Task: estimate the r2SCAN+U result for a (011) slab of monoclinic Ba₂FeO₄ in P2₁/c, monoclinic (top layer O, then BaO₂, from the bulk band edges).
Answer: ionization potential (IP) 4.38 eV

Q: What does HSE06 give for a (100) slab of orthorhombic BaCa₂(CO₃)₂F₂ in Cmcm, orthorhombic (top layer CaO, then 2 O, from the bulk band edges)?
A: The ionization potential (IP) is 6.41 eV.

Task: estimate the r²SCAN result for a (111) slab of orthorhombic K₃Pt₂O₄ in Cmcm, orthorhombic (top layer K, then PtO₂).
Answer: work function 2.85 eV

Q: What does r2SCAN+rVV10 give for γ-GaSe in R3m?
A: The calculated smallest direct gap is 1.43 eV.
As measured, GaSe (R3m) has a band gap of 2.0 eV.

Task: estimate the r2SCAN with HSE06 band edges result for a Ti_Al center in monoclinic CaAl₂SiO₆ in Cc, monoclinic (position 4a, x/a = 0.3, y/b = 0.4, z/c = 0.97) (remark: further charges may be stable).
Answer: charge-state transition level (0/+) referenced to the VBM 5.12 eV, charge-state transition level (0/+) under the CBM 1.52 eV, charge-state transition level (2−/0) referenced to the VBM 6.02 eV and charge-state transition level (2−/0) under the CBM 0.62 eV

Task: estimate the r²SCAN result for a (110) slab of tetragonal AgZn₂GaSe₄ in I4̄2m, tetragonal (top layer AgGaSe₂, then Se and, on the other side, top layer Se, then 2 Zn).
Answer: mean E_surf 0.38 J m⁻² and mean direction-averaged surface stress (tensile positive) 0.5 N/m

Q: What does r²SCAN give for a (010) slab of triclinic CaBiO(PO₄) in P1̄, triclinic (top layer O, then P, from the bulk band edges)?
A: The ionization potential (IP) is 7.76 eV.

Task: estimate the r2SCAN+rVV10 result for a neutral V_Au center in double perovskite Cs₂AgAuCl₆ in I4/mmm, tetragonal (Au-rich growth conditions).
Answer: formation energy before geometry optimization 3.00 eV

Task: estimate the r2SCAN+rVV10 result for a random alloy of MoSe0.222S1.778 in P63/mmc.
Answer: average Mo–Se bond length 2.52 angstrom and average Mo–S bond length 2.40 angstrom

Task: estimate the r²SCAN result for a (331̄) slab of monoclinic Cd₃O₂S in Cc, monoclinic (top layer Cd, then CdO₂S, from the bulk band edges).
Answer: ionization potential (IP) 5.95 eV

Task: estimate the r2SCAN+U+rVV10 result for orthorhombic TlMo₂O₂Cl₇ in Pmmn, orthorhombic.
Answer: E_exf 15.0 meV Å⁻², energy per atom required to isolate a layer from the bulk 41 meV atom⁻¹ and monolayer ionization potential 7.36 eV

Q: What does r2SCAN+rVV10 with HSE06 band edges give for a Br_Se center in monoclinic SrTeSe₂ in Pm, monoclinic (2c position, (x, y, z) = (0.51, 0.25, 0.14), growth chemical potentials minimizing the defect's E_form)?
A: The defect formation energy at the valence band maximum (q = +1) is 0.17 eV and the defect formation energy at the valence band maximum (q = 0) is 1.10 eV.

Q: What does r2SCAN with HSE06 band edges give for a Hᵢ center in tetragonal Ca₂Ge₇O₁₆ in P4̄b2, tetragonal (optimal growth conditions for forming the defect)?
A: The defect formation energy at the valence band maximum (q = +1) is -2.36 eV and the defect formation energy at the valence band maximum (q = -1) is 6.10 eV.

Q: What does r²SCAN give for a (100) slab of orthorhombic CsTaB₂O₆ in Pmn2₁, orthorhombic (top layer O, then O and B)?
A: The occupied surface-state energy referenced to the valence band top is 0.93 eV and the azimuthally averaged tensile surface stress is -0.3 N/m.

Task: estimate the r²SCAN result for a (001) slab of monoclinic CaWB₃ in P2₁/m, monoclinic (top layer B, then B and, on the other side, top layer Ca, then W).
Answer: mean E_surf 2.15 J m⁻² and mean direction-averaged surface stress (tensile positive) 0.0 N/m

Q: What does r²SCAN give for a random solid solution of Al₀.₅Ti₀.₅B₂ in P6/mmm, hexagonal?
A: The volume per atom is 8.5 A^3/atom.

Task: estimate the r²SCAN result for Hf-vacancy-assisted migration of Hf-site Sc in polar orthorhombic hafnium oxide in Pca2₁, orthorhombic (-5 charge state) (remark: The guest and the vacancy have formal charges of one sign, so they may repel, and be kept together only by the definition; The r2SCAN search in 96 sites also met a path whose top is at only about 2.2 eV).
Answer: migration barrier E_m in the [0 0 1] direction 2.68 eV, highest TS energy among impurity hops 1.65 eV, upper limit on E_mig for (0 1 0) in-plane diffusion 2.96 eV and upper limit of the migration energy for three-dimensional diffusion 3.91 eV

Task: estimate the r2SCAN+rVV10 with HSE06 band edges result for a K_Ag center in rhombohedral K₃Ag₃As₂ in R3̄m, rhombohedral (optimal growth conditions for forming the defect).
Answer: defect formation energy at the valence band maximum (q = +1) 1.33 eV and defect formation energy at the valence band maximum (q = 0) 1.58 eV

Task: estimate the HSE06 result for Agᵢ migration in β-silicon nitride (+1 charge state) (remark: this method missed its lab check).
Answer: activation energy for migration along [0 0 1] 0.07 eV

Task: estimate the r2SCAN+rVV10 with HSE06 band edges result for a V_Sn center in monoclinic CaCdSn₂Se₄ in P2/m, monoclinic (Wyckoff 1f, x = 0, y = 0.5, z = 0.5) (remark: Its formation energy is below zero at every Fermi level, so either the crystal takes up this defect in bulk, or a competing phase that would limit it isn't listed).
Answer: charge-state transition level (−/0) referenced to the VBM 0.00 eV, charge-state transition level (−/0) under the CBM 0.27 eV, charge-state transition level (2−/−) referenced to the VBM 0.00 eV and charge-state transition level (2−/−) under the CBM 0.27 eV

Task: estimate the HSE06 result for the (F_S + Nb_Mo) complex in 2H-molybdenum disulfide.
Answer: charge-state transition level (−/0) referenced to the VBM 1.06 eV and charge-state transition level (−/0) under the CBM 0.38 eV

Task: estimate the r2SCAN with HSE06 band edges result for Si on Zn's site in petedunnite (CaZnSi2O6) in C2/c (remark: further charges may be stable).
Answer: no-phonon line energy for hole trapping by the defect in charge state 0 4.76 eV, E_rel (h⁺ capture at q = 0) 1.71 eV, mean phonon energy E_ph for capture of a hole by the 0 charge state 72 meV, lower limit on the Huang–Rhys factor for hole capture by a center of charge 0 23.8, ΔE_b (classical, nonradiative hole capture, q = 0) 1.36 eV and peak photon energy emitted if hole capture by the 0 charge state is radiative 3.05 eV

Task: estimate the r2SCAN with HSE06 band edges result for a V_Te center in tetragonal SrTe₃O₈ in P4₂/m, tetragonal (4j, frac. coords. 0.44 0.22 0) (remark: further charges may be stable).
Answer: number of unpaired electrons (q = -1) 1, number of unpaired electrons (q = -2) 0.00, number of unpaired electrons (q = -3) 1 and number of unpaired electrons (q = -4) 0.00

Q: What does r²SCAN give for a (101̄0) slab of trigonal LaYAg₂Sn₂ in P3m1, trigonal (top layer AgSn, then LaY)?
A: The mean E_surf is 1.29 J m⁻² and the mean direction-averaged surface stress (tensile positive) is 0.9 N/m.

Q: What does r²SCAN give for a (001) slab of monoclinic Ag₂SO₃ (silver sulfite) in P2₁/c, monoclinic (top layer O, then Ag, from the bulk band edges)?
A: The ionization potential (IP) is 6.16 eV.

Task: estimate the r²SCAN result for an isolated Cu impurity in B2 nickel monoaluminide in Pm3̄m, cubic (remark: it replaces Ni).
Answer: E_sol at the solubility limit 0.03 eV and volume change 2.0 Å³ per solute atom

Q: What does r²SCAN give for a (110) slab of inverse perovskite Sc₃InC (top layer half a plane of Sc, then ScInC)?
A: The change in distance of the outermost Sc atoms from the slab midplane on relaxation is -0.37 angstrom.

Q: What does r²SCAN give for a neutral Zn vacancy in zinc-blende ZnSe in F-43m (Zn-rich)?
A: The formation energy before geometry optimization is 3.95 eV and the total magnetic moment change ΔM is 0.0 μ_B.

Task: estimate the r2SCAN+rVV10 with HSE06 band edges result for S on Cl's site in C21H14BrClN2 in P-1 (remark: Its formation energy is below zero at every Fermi level, so either the crystal takes up this defect in bulk, or a competing phase that would limit it isn't listed).
Answer: charge-state transition level (−/0) referenced to the VBM 2.19 eV and charge-state transition level (−/0) under the CBM 1.83 eV

Q: What does r2SCAN with HSE06 band edges give for a F_O center in rhombohedral Sr₆YAl(BO₃)₆ in R3̄, rhombohedral (18f site at (0.01, 0.26, 0.2), most favorable growth conditions for the defect) (remark: further charges may be stable)?
A: The defect formation energy at the valence band maximum (q = +1) is -2.63 eV, the defect formation energy at the valence band maximum (q = 0) is 2.59 eV and the defect formation energy at the valence band maximum (q = -1) is 7.72 eV.

Task: estimate the r²SCAN result for a (010) slab of orthorhombic Ge₄Se₃S in Pmn2₁, orthorhombic (top layer Ge₂Se₂, then Ge₂SeS).
Answer: azimuthally averaged tensile surface stress 0.4 N/m

Q: What does r2SCAN with HSE06 band edges give for a Ruᵢ center in B-tantalum pentoxide (remark: further charges may be stable)?
A: The ZPL position for electron capture by a center of charge +3 is 2.54 eV, the d_FC (electron capture, initial charge state +3) is 0.81 eV, the mean energy of the phonons coupled to electron capture by a center of charge +3 is 64 meV, the lower-bound Huang-Rhys factor for capture of an electron by the defect with charge +3 is 12.6, the classical energy barrier to non-radiative electron capture by the defect in charge state +3 is 0.92 eV and the emission peak energy for radiative electron capture in charge state +3 is 1.73 eV.